First-principles data

Crystal	Symmetry	Case	Method	Remark	Result	lab value
ErTaC2	R-3m	-	WC	-	N(E) within ~0.2 eV of EF 3.414 states/eV per atom; average Fermi velocity 0.514 10⁵ m/s; spin polarization near EF -94.26 %; highest spin moment of any atom 2.732 μ_B	-
B2 GaNi	Pm-3m, no. 221	under biaxial strain of -2% in the (110) plane	LDA	-	N(E) within ~0.2 eV of EF 0.397 states/eV per atom; average Fermi velocity 7.664 10⁵ m/s; strain energy 9.696 meV/atom; ⟨σ∥⟩ (tension positive) -6.976 GPa	-
Ga5InN6	R3, no. 146	(11-20) in-plane biaxial strain of +1.6%, no out-of-plane cell relaxation	HSE06@PBE	-	theoretical energy band gap 2.05 eV	-
Sb2Te3	R-3m, no. 166	2 GPa	PBE+D3(BJ)	-	unit-cell parameter a 4.220 Å; unit-cell edge length c 29.33 Å; volumetric mass density 6.897 g cm⁻³; mean nearest-neighbor separation 3.011 Å; shortest Te nearest-neighbour distance 2.984 Å; longest center-to-vertex distance in the Te coordination polyhedron 3.116 Å	Sb2Te3 (Bi2Te3 type, R-3m) at ambient pressure: a = 4.26, c = 30.5 Å; Sb2Te3 (R-3m) at ambient pressure: density 6.29 g/cm³ (solid at its melting point)
GeSb2SeTe3	R3m, no. 160	-	rev-vdW-DF2	-	unit-cell parameter a 4.223 Å; unit-cell edge length c 40.47 Å; volumetric mass density 6.200 g cm⁻³; mean nearest-neighbor separation 2.936 Å	-
GaInO3	Pnma, no. 62	-	LDA	doubtful: it includes the strain energy of another functional's geometry	heat of formation -2.00 eV atom⁻¹	-
spinel Co2CuO4	-	under biaxial strain of -0.8% in the (001) plane	PET-OMat-S (machine-learned potential)	-	volume 9.5 A^3/atom	-
In3GaSe4	I422	at 0.5 GPa	GGA-PBE	-	volume 27.0 A^3/atom	-
Ge3Si7	Cm, no. 8	-2.4% strain applied along the [010] axis	GGA-PBE	-	longest center-to-vertex distance in the Ge coordination polyhedron 2.441 Å; ⟨ε⊥⟩ 0.470 %	-
AlCd2NbS6	R3, no. 146	-	MACE-MPA-0 (machine-learned potential)	-	volume 21.2 A^3/atom	-
InN	F-43m, no. 216	-	r²SCAN	-	bulk modulus K 139 GPa	InN (wurtzite, P63mc): bulk modulus 140 GPa (300 K, adiabatic, derived from measured elastic constants)
GeS	P63/mmc, no. 194	-	WC	-	theoretical energy band gap 0.00 eV	GeS (orthorhombic layered, Pnma): band gap 1.69 eV (80 K, optical absorption)
O4SiSn	Cmmm, no. 65	under biaxial strain of +3% in the (001) plane	rigid-ion Morse (force field)	-	strain energy 25.65 meV/atom; ⟨σ∥⟩ (tension positive) 12.90 GPa	-
Se8TaTiW2	Pmm2, no. 25	-	PBE+D3(BJ)	-	heat of formation -0.69 eV atom⁻¹	-
hexagonal O3W	P6/mmm, no. 191	-	GGA-PBE	-	Hill-averaged shear modulus GH 113.4 GPa; E_Hill 281.4 GPa; single-crystal elastic constant C11 378.1 GPa; single-crystal elastic constant C12 86.46 GPa; single-crystal elastic constant C13 31.82 GPa	-
Ni3Si	Pm-3m, no. 221	(111) in-plane biaxial strain of +3.6%, no out-of-plane cell relaxation	GGA-PBE	doubtful	N(E) within ~0.2 eV of EF 0.498 states/eV per atom	-
O6Sc2SrZr	I-42m, no. 121	-	GGA-PBEsol	-	electron effective mass 5.96 m_0	-
AlO4Ta	Cmc21, no. 36	under biaxial strain of +0.75% in the (001) plane	GGA-PBEsol	doubtful	directionally averaged hole effective mass (harmonic mean) 1.215 m_0	-
Hg4SSe2Te	Pm	-	Stillinger-Weber (force field)	-	volume 28.6 A^3/atom	-
AlAsBiGa	I212121, no. 24	-	r²SCAN	-	volume 27.0 A^3/atom	-
Bi2Tl	P6/mmm, no. 191	-	LDA	-	N(E) within ~0.2 eV of EF 0.471 states/eV per atom; average Fermi velocity 10.75 10⁵ m/s; Hill-averaged shear modulus GH 12.65 GPa; E_Hill 35.02 GPa; single-crystal elastic constant C11 75.48 GPa; single-crystal elastic constant C12 62.70 GPa	-
MgZnSn2O6	R3	+1% biaxial strain in the (0001) plane	rigid-ion Morse (force field)	-	strain energy 2.401 meV/atom; ⟨σ∥⟩ (tension positive) 3.356 GPa	-
BrInPSn	R3m, no. 160	-	optB88-vdW	-	single-crystal elastic constant C13 21.33 GPa; single-crystal elastic constant C33 38.30 GPa; single-crystal elastic constant C44 11.42 GPa; Voigt-Reuss-Hill Poisson ratio ν_VRH 0.313	-
CGe3Si2Sn2	R3m, no. 160	under biaxial strain of -3% in the (0001) plane	GFN1-xTB (tight binding)	-	strain energy 18.20 meV/atom; ⟨σ∥⟩ (tension positive) -4.343 GPa	-